Au₂InGaSe₂Te₂ [C2]
functional: PBEsol
mean atomic volume: 28 Å3/atom

LaSb2 [P4/nmm]
functional: MACE-MPA-0 (machine-learned potential)
mean atomic volume: 31 Å3/atom

Ta2CrFeRu2 [C2/m], +4.5% uniaxial strain along [100]
functional: PBEsol
mean atomic volume: 14 Å3/atom

Mg₂TiGeO₆ [C2/m]
functional: HSE06
mean atomic volume: 9 Å3/atom

K₂LiScBr₆ [I4/m], +1.5% equibiaxial strain in (001)
functional: PBEsol
mean atomic volume: 29 Å3/atom

FeNi₆Ge [P4/mmm], -0.8% uniaxial deformation along [001]
functional: MACE-MPA-0 (machine-learned potential)
mean atomic volume: 11 Å3/atom

PtZn [Pmmn]
functional: PBEsol
mean atomic volume: 14 Å3/atom
measured: PtZn (P4/mmm): volume 14.40 Å³/atom (diffraction)

CsPtF6 [R-3m], -3% uniaxial strain along [1-100]
functional: r2SCAN
mean atomic volume: 18 Å3/atom